Benchmark for Fe2C7O7S2 (Pnma)

Volume
- experiment: 17.13 Å³/atom (diffraction)
- calculated, r²SCAN+rVV10: 15.44 Å³/atom